| compound | symmetry | system | lab value | theory | remark | highest zone-center phonon frequency [cm-1] |
|---|---|---|---|---|---|---|
| AuO2 | P42/mnm | - | - | rVV10 | without LO-TO splitting | 586 |
| Mg6SeTe5 | Cmmm | ε_biax = +0.8% in the (001) plane | - | PBEsol | without LO-TO splitting | 210 |
| Ag3Cu3In2 | Pm | - | - | PET-OMAD-S (machine-learned potential) | without LO-TO splitting | 187 |
| fluorite-type NiSi2 | - | +1.5% [001] uniaxial strain | - | LDA | without LO-TO splitting | 342 |
| In3Ga3As5Sb | Cm | - | - | PET-MAD-S 1.6 (machine-learned potential) | without LO-TO splitting | 250 |
| Cu3ZnO4 | Pm-3m | - | - | SevenNet-l3i5 (machine-learned potential) | without LO-TO splitting | 459 |
| ThCu2Ge2 | I4/mmm | - | - | PBEsol | without LO-TO splitting | 252 |
| B2 HfOs | - | - | - | rev-vdW-DF2 | without LO-TO splitting | 154 |
| Sr2Pt5Mg5 | Amm2 | - | - | PET-OMAD-S (machine-learned potential) | without LO-TO splitting | 382 |
| wurtzite MgO | - | - | MgO (rocksalt, Fm-3m): highest zone-centre phonon = 396 cm⁻¹ (single crystal, 300 K, infrared spectroscopic ellipsometry) | PET-OMAD-S (machine-learned potential) | without LO-TO splitting | 525 |
| Cu2HfVO4 | P4/mmm | - | - | PET-OMat-S (machine-learned potential) | without LO-TO splitting | 409 |
| In3GaP4 | P-43m | - | - | PBE | without LO-TO splitting | 317 |
| NaAlH4 | P42/nmc | - | NaAlH4 (I41/a): highest zone-centre phonon = 1762 cm⁻¹ (Raman) | PBEsol | without LO-TO splitting | 1769 |
| YB6 | Pm-3m | on the lattice of LaB6 | - | PBEsol | without LO-TO splitting | 1292 |
| GaSe | - | 2D sheet | - | PBE | without LO-TO splitting | 294 |
| 2H-WSe2 | P63/mmc | - | highest zone-centre phonon = 310 cm⁻¹ (resonant Raman scattering) | r²SCAN+rVV10 | without LO-TO splitting | 309 |
| ScAsO4 | I-4 | on the lattice of ScPO4 | - | PBEsol | without LO-TO splitting | 940 |
| AuZn | Fd-3m | cell parameters taken from LiZn | - | PBEsol | without LO-TO splitting | 200 |
| La2Y2Sc2O9 | P3m1 | - | - | MACE-MPA-0 (machine-learned potential) | without LO-TO splitting | 607 |
| PtGe | F-43m | - | - | RPBE | without LO-TO splitting | 212 |
| AgAlSeS | I212121 | - | - | PET-OMat-S+D3(BJ) (machine-learned potential) | without LO-TO splitting | 433 |
| NaTl-type LiZn | Fd-3m | - | - | PET-OMat-S (machine-learned potential) | without LO-TO splitting | 391 |
| MoNbN2 | P4/mmm | - | - | MACE-MPA-0 (machine-learned potential) | without LO-TO splitting | 349 |
| InAuSb2 | P3m1 | - | - | PET-OMat-S (machine-learned potential) | without LO-TO splitting | 162 |